DFT results

Compound  Space group  Case  Method  Remark  Result  lab value
RuCoSi2  P21  -  DFT (PBE)  -  magnetization M 0.22 μ_B/atom  -
CrO3  Ama2  -2.4% biaxial strain in the (001) plane  r2SCAN+rVV10  -  average volume per atom 13.3 Å³/atom  unstrained CrO3 (Ama2): volume 14.71 Å³/atom (diffraction)
SnHfS2Se2  -  two-dimensional structure, +0.8% biaxial strain in its plane  DFT (PBEsol)  -  electronic density of states near the Fermi level (within about 0.2 eV) 0.131 states/eV per atom; E_strain 1.041 meV atom⁻¹; average in-plane stress σ_2D (+ tensile, − compressive) 0.596 N/m  -
AlGaSb2  P-4m2  at 2 GPa  HSE06@PBE  -  computed minimum direct band gap 1.146 eV  -
ZnPb3O4  P4/mmm  -  DFT-LDA  -  average volume per atom 16.1 Å³/atom  -
VSnSe2S2  P3m1  -3% uniaxial strain along [1-100]  DFT-LDA  -  electronic density of states near the Fermi level (within about 0.2 eV) 0.365 states/eV per atom; spin polarization around the Fermi energy 67.68 %; maximum local spin moment 1.222 μB  -
AlGa5N6  R3  -1.6% biaxial strain in the (0001) plane  DFT (PBEsol)  -  computed minimum direct band gap 2.316 eV  -
MoW2S9  Cmmm  at 2 GPa  PET-OMAD-S (machine-learned potential)  -  average volume per atom 26.3 Å³/atom  -
BiSbSeTe2  Imm2  -  PBE+D3(BJ)  doubtful: it includes the strain energy of another functional's geometry  ΔE_f -0.09 eV atom⁻¹  -
monoclinic NaOH  -  -1% biaxial strain in the (001) plane  DFT (PBE)  -  computed minimum direct band gap 2.884 eV  -
ZnCd2MgS4  P3m1  -2.4% uniaxial strain along [11-20]  DFT (PBEsol)  -  static relative permittivity 8.7  -
In2SbBr  P-6m2  at 1.5 GPa  PBE+D3  -  electronic density of states near the Fermi level (within about 0.2 eV) 0.329 states/eV per atom  -
Ti2Hf3N5  I4/mmm  -  LAK  -  computed energy band gap 0.00 eV  -
MoZrN2  R-3m  -1.5% biaxial strain in the (0001) plane  WC  -  electronic density of states near the Fermi level (within about 0.2 eV) 0.507 states/eV per atom  -
MgIn2As2  R-3m  -  r2SCAN meta-GGA  -  ΔE_f -0.41 eV atom⁻¹  -
ScSiGeNbO8  I-4m2  -  DFT (PBE)  -  electron effective mass m* 2.25 m₀  -
SnSi2O6  C2  -  SevenNet-l3i5 (machine-learned potential)  -  average volume per atom 14.8 Å³/atom  -
NiCo2Fe3  P2/m  -1% biaxial strain in the (100) plane  DFT (PBE)  -  d_max from Co to its first coordination shell 2.957 Å; out-of-plane strain ε_⊥ for the (100) orientation 0.830 %  -
Zr3Ge3N8  R3  -  SevenNet-0 (machine-learned potential)  -  elastic stiffness coefficient c44 45.68 GPa; Poisson's ratio ν_H in the Hill approximation 0.394; longitudinal wave velocity of the polycrystalline aggregate 6.071 km s⁻¹; transverse elastic wave velocity in the polycrystal 2.535 km s⁻¹; elastic-constant Debye temperature T_D 354.1 K  -
PdGaMn6N2  Fm-3m  -  PET-OMat-S (machine-learned potential)  -  modulus of rigidity (Hill average) 20.71 GPa; Hill-averaged Young's modulus 58.16 GPa; elastic stiffness coefficient c11 128.6 GPa; elastic stiffness coefficient c12 87.51 GPa; elastic stiffness coefficient c44 20.81 GPa  -
GeSi5  Imm2  -  GFN1-xTB (tight binding)  -  average volume per atom 22.4 Å³/atom  -
Al4Ga2NAs5  P3m1  -  PET-OMAD-S (machine-learned potential)  -  elastic stiffness coefficient c44 31.60 GPa  -
CaCsH3  Pm-3m  +1% biaxial strain in the (111) plane  DFT-LDA  -  average volume per atom 18.1 Å³/atom  -
Si7Ge4Sn3  Cm  +2.4% biaxial strain in the (010) plane  PET-OMat-S (machine-learned potential)  -  average volume per atom 25.2 Å³/atom  -